Simulation summary

compound; space group; system; theory; remark; result; experimental value
trigonal Li₂ZnO₂; P-3m1, #164; -; GGA-PBEsol; -; formation energy -1.70 eV per atom; -
InS; -; 2D sheet, two layers, parallel, S over a hollow; DFT-LDA; -; electron affinity 5.13 eV; -
monoclinic Si₃GeSn₂; Cm, #8; -; MACE-MPA-0 (machine-learned potential); -; "shear modulus (Hill average) 25.47 GPa; Young's modulus (Hill average) 67.68 GPa; Poisson's ratio (Hill average) 0.329; Vickers hardness (empirical estimate) 3.847 GPa; longitudinal speed of sound in a polycrystal 4.792 km/s; transverse speed of sound in a polycrystal 2.422 km/s"; -
YTaGe2; Pmc21; -; r²SCAN; -; "density 9.077 g/cm³; mean distance to the nearest neighbour 2.690 Å; lattice constant a 3.943 Å; lattice constant b 5.412 Å; lattice constant c 7.116 Å; mean distance from Ge to its 2 nearest neighbours 2.622 Å"; -
trigonal RbAu₃PBr; P3m1, #156; -; AM05; -; formation energy -0.23 eV per atom; -
ZrSeTe; -; 2D sheet, two layers, parallel, Te over a hollow; DFT-LDA; doubtful: the smearing may have much effect on the result; ionization potential 5.61 eV; -
InGa2PSb2; P3m1; -; PBE+D3; -; formation energy -0.19 eV per atom; -
trigonal CoPt₂Cu₃; P3m1, #156; -; WC; -; net magnetic moment 0.33 μB per atom; -
triclinic Nb₂Mo₂W₂IrPt; P1, #1; 4 + 4 superlattice; DFT-LDA; -; volume 15.5 Å³ per atom; -
orthorhombic ordered Ti₃Al₀.₅In₀.₅C; Pmma, #51; 2 + 2 superlattice; r²SCAN; doubtful: it includes the strain energy of another functional's geometry; formation energy -0.68 eV per atom; -
monoclinic ordered GaAs₀.₅P₀.₅; P2₁/m, #11; 2 + 2 superlattice; GGA-PBE; -; "density 4.525 g/cm³; mean distance to the nearest neighbour 2.392 Å; lattice constant a 8.024 Å; lattice constant b 3.978 Å; lattice constant c 11.28 Å; β of the conventional cell 90.66 °"; -
trigonal ordered Sn₀.₁₂₅Ge₀.₁₂₅Si₀.₇₅; P3m1, #156; 1 + 1 superlattice; DFT-LDA; -; density of states within about 0.4 eV of the Fermi level 0.121 states/eV per atom; -
trigonal CdHgZnSe₃; P3m1, #156; -; PBE+D3(BJ); doubtful: it includes the strain energy of another functional's geometry; formation energy -0.44 eV per atom; -
NiFe; P-6m2; -; PW91; -; formation energy 0.01 eV per atom; -
trigonal HfMoCN; P3m1, #156; 1 + 1 superlattice; PET-OMAD-S (machine-learned potential); -; bulk modulus 269 GPa; -
rhombohedral SrCaNCl; R3m, #160; -; WC; -; calculated band gap 2.08 eV; -
tetragonal ordered Hf₀.₅Zr₀.₅Ge₀.₅Si₀.₅O₄; I-4, #82; 1 + 1 superlattice; r²SCAN; -; volume 10.1 Å³ per atom; -
SbGaSe₂Te; -; 2D sheet, two layers, turned 180°, Se over Se; PBEsol+D3; -; density of states within about 0.2 eV of the Fermi level 0.149 states/eV per atom; -
Cd2MgZnSeTe3; Pm; 1 + 1 superlattice; GGA-PBE; -; "density 4.994 g/cm³; mean distance to the nearest neighbour 2.674 Å; lattice constant a 6.353 Å; lattice constant b 4.506 Å; lattice constant c 9.016 Å; β of the conventional cell 90.07 °"; -
tetragonal ordered Sc₀.₅Al₀.₅N; P4/mmm, #123; -; GGA-PBE; -; formation energy -1.39 eV per atom; -
TaS₂; -; 2D sheet, two layers, turned 180°, S over S; r2SCAN+D3(BJ); -; "lattice constant a 3.368 Å; mean distance to the nearest neighbour 2.466 Å; height between the outermost atoms 9.496 Å; spacing of the two layers' centres 6.460 Å"; -
MoSe2; -; sheet, two layers, turned 180°, Se over Mo; PET-OMat-S+D3(BJ) (machine-learned potential); -; binding energy of the two layers 0.531 J/m²; -
BiSbTe₃; -; 2D sheet, two layers, parallel, Te over Sb; PBE+D3; -; calculated smallest direct gap 0.610 eV; -
orthorhombic Sc₂ZrAs₂SeS; Pmm2, #25; 2 + 2 superlattice; MACE-MPA-0 (machine-learned potential); -; formation energy -1.27 eV per atom; -
NiAs-type FeTe; -; -; GGA-PBEsol; -; net magnetic moment 0.72 μB per atom; -
tetragonal Cu₂OS; P-4m2, #115; -; MACE-MPA-0 (machine-learned potential); -; formation energy -0.38 eV per atom; -
cubic Mg₂Si; Fm-3m, #225; -; GGA-PBEsol; -; volume 21.1 Å³ per atom; volume = 21.34 Å³/atom (diffraction)
tetragonal Co₂NiPtGe₂Si₂; P4mm, #99; 2 + 2 superlattice; optB88-vdW; doubtful; "density of states within about 0.4 eV of the Fermi level 0.512 states/eV per atom; spin polarisation near the Fermi level -8.37 %"; -
MgCdGe2As4; P2221; 2 + 2 superlattice; PBE+D3(BJ); -; volume 25.1 Å³ per atom; -
HfSn3Se8; R-3m; -; MACE-MPA-0 (machine-learned potential); -; "shear modulus (Hill average) 16.33 GPa; Young's modulus (Hill average) 41.10 GPa; elastic constant C11 54.11 GPa; elastic constant C12 18.47 GPa; elastic constant C13 13.68 GPa; elastic constant C33 55.85 GPa"; -
ThPSe; P4/nmm; -; MACE-MPA-0 (machine-learned potential); -; formation energy -1.44 eV per atom; -
hexagonal La₂O₃; P-3m1, #164; -; PET-MAD-S 1.6 (machine-learned potential); -; volume 16.3 Å³ per atom; La2O3 (Ia-3): volume = 18.62 Å³/atom (diffraction)